GLLB-SC predicts that alpha-lithium metaborate (-2.25% strain along [001], no Poisson relaxation) has a computed Eg^dir of 9.742 eV. Experimentally, unstrained LiBO2 (P21/c) has an optical gap of 7.56 eV (vacuum-UV transmission cutoff).

GLLB-SC predicts that CdZnTe2 (P3m1) has a computed Eg^dir of 1.197 eV.

optB88-vdW predicts that In2GaAlO6 (P-6m2) (uniaxial strain ε = +0.8% along [0001]) has a computed Eg^dir of 2.100 eV.

PBE predicts that HfZrTi2O8 (I-4) has a computed Eg^dir of 3.276 eV.

LDA gives K2VNbO6 (Fm-3m) a computed Eg^dir of 0.524 eV.

mBJ gives SrAl2HfO6 (R32) (at 4 GPa) a computed Eg^dir of 5.245 eV.

HSE06@PBE predicts that YAlS3 (R32) has a computed Eg^dir of 2.942 eV.

HSE06@PBE gives GaAl2N2P (P21) (+3% uniaxial strain along [100]) a computed Eg^dir of 3.491 eV.